{"formula": "lead tin telluride (PbSnTe2)", "sg": "P4/mmm, #123", "case": "(110) facet, 6.4 Å film", "xc": "LAK", "remark": "doubtful: it includes the strain energy of another functional's geometry", "specific surface energy [J/m^2]": 0.12}
{"formula": "InGaSSe", "sg": "R3m, #160", "xc": "PBE+D3(BJ)", "remark": "without LO-TO splitting", "highest optical phonon frequency at Γ [cm⁻¹]": 305}
{"formula": "CdCl2 (cadmium(II) chloride)", "sg": "R-3m, #166", "case": "2D form, 2 layers", "xc": "HSE06@PBE", "theoretical band gap [eV]": 5.03, "measured": "bulk CdCl2 (R-3m): band gap 6.4 eV (single crystal, near-normal-incidence reflectance)"}
{"formula": "In2PAs", "sg": "Pmn21, #31", "xc": "GGA-PBEsol", "lattice constant a [Å]": 4.231, "b [Å]": 8.474, "c-axis length [Å]": 5.972, "ρ_calc [g/cm^3]": 5.204, "avg. NN distance rNN [Å]": 2.567, "mean In–neighbor distance (4 nearest neighbors) [Å]": 2.591}
{"formula": "lithium yttrium aluminum silicide (LiYAlSi2)", "sg": "Imm2, #44", "xc": "PET-OMat-S (machine-learned potential)", "Voigt–Reuss–Hill shear modulus [GPa]": 29.93, "modulus of elasticity (Hill average) [GPa]": 77.98}
{"formula": "GePtS2Se2", "sg": "P2/m", "case": "sheet, 1 layer", "xc": "rVV10", "energy of cleavage [J/m^2]": 0.43}
{"formula": "hexagonal close-packed lutetium(11-20)", "case": "8.6 Å film", "xc": "WC", "DOS within ~0.2 eV of EF [states/eV per atom]": 1.891}
{"formula": "indium gallium aluminum arsenide (In2Ga2AlAs5)", "sg": "Cm, #8", "case": "(010) facet, 6.1 Å film", "xc": "DFT-LDA", "specific surface energy [J/m^2]": 0.78}
{"formula": "CoAl6", "sg": "I4/mmm", "xc": "SevenNet-l3i5 (machine-learned potential)", "average volume per atom [Å³/atom]": 15.2}
{"formula": "Hf3WAl2C2", "sg": "P3m1", "case": "neutral Hf vacancy (site 2 of 3), 32-atom cell, from the pure elements", "xc": "MACE-MPA-0 (machine-learned potential)", "energy of formation [eV]": 4.48}
{"formula": "A15 trichromium silicide", "case": "neutral Si-on-Cr antisite defect (Si(Cr)), 32-atom cell", "xc": "PW91", "DOS within ~0.4 eV of EF [states/eV per atom]": 0.735}
{"formula": "lanthanum palladium antimonide (LaPd2Sb2)", "sg": "P4/nmm, #129", "case": "Pb-on-Sb substitution (Pb(Sb)) (5-fold site), 12.5% Pb", "xc": "r2SCAN meta-GGA", "lattice constant a [Å]": 4.700, "c-axis length [Å]": 10.49, "mean distance between the dopant and its 5 nearest neighbours [Å]": 2.775, "relative change in volume per atom [%]": 0.904}
{"formula": "L10 PdPt(101)", "case": "4.6 Å film", "xc": "GGA-PBE", "avg. NN distance rNN [Å]": 2.714, "distance between the top and bottom atomic planes of the slab [Å]": 2.453, "closest atom–atom distance [Å]": 2.662}
{"formula": "claudetite (arsenic(III) oxide)", "sg": "P21/c, #14", "xc": "PBE+D3(BJ)", "theoretical band gap [eV]": 3.74, "measured": "band gap 4.0 eV (monoclinic)"}
{"formula": "Ge3Si3SeN7", "sg": "R3, #146", "case": "far pair", "xc": "GGA-PBEsol", "lattice constant a [Å]": 9.680, "c-axis length [Å]": 12.01, "shortest Se–Se distance [Å]": 5.936}
{"formula": "indium aluminum gallium antimonide (InAl3GaSb5)", "sg": "Pm, #6", "xc": "GGA-PBEsol", "theoretical band gap [eV]": 0.33}
{"formula": "hafnium titanium silicide (HfTiSi2)", "sg": "P21/m, #11", "case": "(010) facet, 7.4 Å film", "xc": "DFT-LDA", "DOS within ~0.2 eV of EF [states/eV per atom]": 0.591}
{"formula": "In8Se5S3", "sg": "Cm, #8", "xc": "PBE+D3(BJ)", "directionally averaged hole effective mass (harmonic mean) [m_0]": 0.157}
{"formula": "CuInO2", "sg": "P3m1", "xc": "GGA-PBEsol", "heat of formation [eV per atom]": -0.91}
{"formula": "zincblende SiGe", "sg": "F-43m, #216", "case": "neutral Si-on-Ge antisite defect (Si(Ge)), 32-atom cell, Si-rich", "xc": "GGA-PBE", "remark": "doubtful", "energy of formation [eV]": 0.01}
{"formula": "Hf2Si", "sg": "I4/mcm", "xc": "GGA-PBE", "remark": "doubtful: it includes the strain energy of another functional's geometry", "heat of formation [eV per atom]": -0.71, "measured": "formation enthalpy -190 kJ/mol, or -0.65 eV/atom (298 K)"}
{"formula": "MoP2 (molybdenum diphosphide)", "sg": "Cmc21, #36", "case": "(010) facet, 16.7 Å film", "xc": "GGA-PBEsol", "specific surface energy [J/m^2]": 1.59}
{"formula": "magnesium lead tin sulfide (Mg2Pb3SnS6)", "sg": "P3m1, #156", "case": "neutral vacancy on the Mg sublattice (V(Mg)) (site 1 of 2), 36-atom cell", "xc": "GGA-PBE", "average outward relaxation of the first-neighbor shell around the defect [Å]": 0.215, "greatest distance moved by any host atom [Å]": 0.364}
{"formula": "YLuV2O8", "sg": "I-4", "xc": "PET-OMat-S (machine-learned potential)", "Voigt–Reuss–Hill shear modulus [GPa]": 56.91, "modulus of elasticity (Hill average) [GPa]": 150.9, "highest Γ-point phonon frequency of the simulation cell [cm⁻¹]": 801.8, "alloy formation enthalpy from the I41/a parent compounds LuVO4 and YVO4 [meV atom⁻¹]": 1.903, "Poisson's ratio (Voigt–Reuss–Hill average)": 0.326, "longitudinal acoustic velocity (polycrystalline average) [km/s]": 6.183}